Simulation summary

When TaWTe<sub>4</sub> in P-6m2 is calculated with rev-vdW-DF2, the density of states N(E) averaged over approximately E<sub>F</sub> ± 0.2 eV is 0.518 states/eV per atom.
We ran DFT-PBEsol on GeBi<sub>2</sub>S<sub>2</sub>Te<sub>2</sub> in I-4m2 and found that its ΔE<sub>f</sub> is -0.09 eV per atom.
We ran DFT-PBE on HfZr<sub>2</sub>O<sub>6</sub> in C2 (uniaxial strain ε = +1.2% along [100]) and found that its energy relative to the unstrained structure is 0.450 meV/atom and its tension-positive uniaxial stress is 0.496 GPa.
We ran DFT-PBE on Sn3HfO8 in Cmmm (remark: without LO-TO splitting) and found that its top zone-centre optical mode is 729 cm-1.
When VGe<sub>2</sub>Sb in R3m (+3.6% (0001) biaxial strain, out-of-plane dimension fixed) is calculated with DFT (LDA), the density of states N(E) averaged over approximately E<sub>F</sub> ± 0.2 eV is 0.824 states/eV per atom, the mean magnitude of the group velocity on the Fermi surface is 2.404 10⁵ m/s, the energy relative to the unstrained structure is 22.42 meV/atom and the mean in-plane stress (negative in compression) is 4.593 GPa.
When orthorhombic GeS in Pnma is calculated with LAK (remark: doubtful: it includes the strain energy of another functional's geometry), the ΔE<sub>f</sub> is -0.23 eV per atom. Experiment gives it a formation enthalpy of -69 kJ/mol (298 K).
We ran SCAN on GeSi<sub>5</sub> in C2/m (uniaxial strain ε = -1.5% along [001]) and found that its energy relative to the unstrained structure is 3.204 meV/atom and its tension-positive uniaxial stress is -3.329 GPa.
We ran rSCAN on Al<sub>3</sub>As<sub>2</sub>Sb in Imm2 and found that its m<sub>e</sub>* is 0.34 m₀.
When Au<sub>3</sub>Ag<sub>2</sub>Cu<sub>2</sub>Al<sub>2</sub> in P3m1 is calculated with DFT-PBE, the density of states N(E) averaged over approximately E<sub>F</sub> ± 0.2 eV is 0.278 states/eV per atom.
We ran GLLB-SC on novgorodovaite (CaCH<sub>2</sub>O<sub>3</sub>Cl) ((001) biaxial strain, ε = -0.5%) and found that its calculated smallest valence-to-conduction band gap at the same k-point is 5.965 eV.
When Sn3Ge3N8 in Pm (+2.25% biaxial strain in the (001) plane) is calculated with DFT (LDA), the m<sub>e</sub>* is 0.15 m₀.
When HfSnS2Se2 in P3m1 (-4.5% biaxial strain in the (0001) plane) is calculated with PBEsol0, the calculated smallest valence-to-conduction band gap at the same k-point is 2.436 eV.
When Ir in Im-3m is calculated with DFT-PBEsol, the density of states N(E) averaged over approximately E<sub>F</sub> ± 0.2 eV is 1.879 states/eV per atom, the electron spin polarization in an energy window around E<sub>F</sub> is -10.73 %, the largest on-site spin moment is 0.391 Bohr magnetons and the E − E<sub>fcc</sub> is 657.5 meV/atom.
When Sn2STe in C2/m (on the lattice of Pb2STe) is calculated with DFT-PBEsol, the calculated VBM–CBM gap is 0.00 eV.
When HfSi<sub>4</sub>C<sub>5</sub> in R3m is calculated with GFN1-xTB (tight binding), the volume per atom is 12.2 Å³/atom.
We ran DFT-PBE on Mg<sub>10</sub>Al<sub>3</sub>Cd in Cm and found that its volume per atom is 21.7 Å³/atom.
We ran DFT-PBE on Zn<sub>5</sub>Se<sub>2</sub>Te<sub>3</sub> in I-4m2 (uniaxial strain ε = -3% along [001]) and found that its ⟨ε<sub>⊥</sub>⟩ is 1.086 %.
When Au<sub>2</sub>CdMnCl<sub>6</sub> in R3 is calculated with DFT-PBEsol, the ρ is 5.567 g/cm^3, the lattice parameter a is 6.615 Å and the average first-shell bond length around the Au site is 2.789 Å.
When NbMo in R-3m (on the lattice of WMo) is calculated with DFT-PBE, the density of states N(E) averaged over approximately E<sub>F</sub> ± 0.2 eV is 0.959 states/eV per atom.
When In<sub>2</sub>GaAlAs<sub>2</sub>P<sub>2</sub> in Pmm2 (applied [100]–[010] shear of +4.5%) is calculated with DFT-r2SCAN, the m<sub>e</sub>* is 0.11 m₀.
We ran PET-OMat-S (machine-learned potential) on SnSi3C4 in P3m1 and found that its ΔE<sub>f</sub> is 0.12 eV per atom.
We ran DFT-PBE on zeta′-Au<sub>5</sub>Sn (uniaxial strain ε = -1% along [11-20]) and found that its lattice parameter a is 5.205 Å, its c lattice constant is 14.60 Å, its ρ is 16.19 g/cm^3, its avg. NN distance r<sub>NN</sub> is 2.937 Å, its shortest bond length from Sn to its first coordination sphere is 2.972 Å and its largest Sn–ligand distance in the first coordination shell is 3.018 Å. As measured, unstrained Au5Sn (ζ', hcp, R32) has a density of 17.08 g/cm³. As measured, unstrained Au5Sn (R32) has a = 5.092, c = 14.333 Å (diffraction).
When Ag<sub>2</sub>PbAsI in P3m1 is calculated with DFT-PBEsol (remark: doubtful), the direction-averaged optical dielectric constant is 18.60 and the static refractive index n(0) averaged over directions is 4.313.
When In2Te5 in I4/m is calculated with DFT-PBEsol, the elastic modulus C<sub>13</sub> is 8.45 GPa, the elastic modulus C<sub>33</sub> is 53.89 GPa, the elastic modulus C<sub>44</sub> is 12.16 GPa, the ν<sub>VRH</sub> is 0.192, the polycrystalline P-wave velocity is 2.542 km s⁻¹ and the transverse wave speed c<sub>T</sub> in a polycrystalline solid is 1.569 km s⁻¹.